YSc3N in Pm-3m, no. 221 by DFT (PBEsol) → intraband plasma frequency ω_p (isotropic average) 4.062 eV, orientationally averaged ρλ figure of merit 8.357 10⁻¹⁶ Ω m², polycrystalline Poisson's ratio ν (Hill average) 0.367, longitudinal sound velocity v_l (polycrystalline) 5.279 km/s, aggregate shear-wave velocity V_S 2.418 km/s, θ_D^el 303.1 K
fcc La in Fm-3m, no. 225 by r2SCAN meta-GGA → intraband plasma frequency ω_p (isotropic average) 5.300 eV, orientationally averaged ρλ figure of merit 8.289 10⁻¹⁶ Ω m²
body-centered cubic Nb by DFT (PBE) → intraband plasma frequency ω_p (isotropic average) 9.084 eV, orientationally averaged ρλ figure of merit 3.958 10⁻¹⁶ Ω m² [experiment: plasma energy = 7.91 eV (from infrared Drude fit, optical), product of resistivity and mean free path = 3.72 10⁻¹⁶ Ω m² (the material constant of Mayadas et al.)]
rhombohedral Sb in R-3m, -2.25% biaxial strain in the (10-10) plane by DFT (PBEsol) (remark: doubtful) → intraband plasma frequency ω_p (isotropic average) 3.499 eV, orientationally averaged ρλ figure of merit 43.63 10⁻¹⁶ Ω m²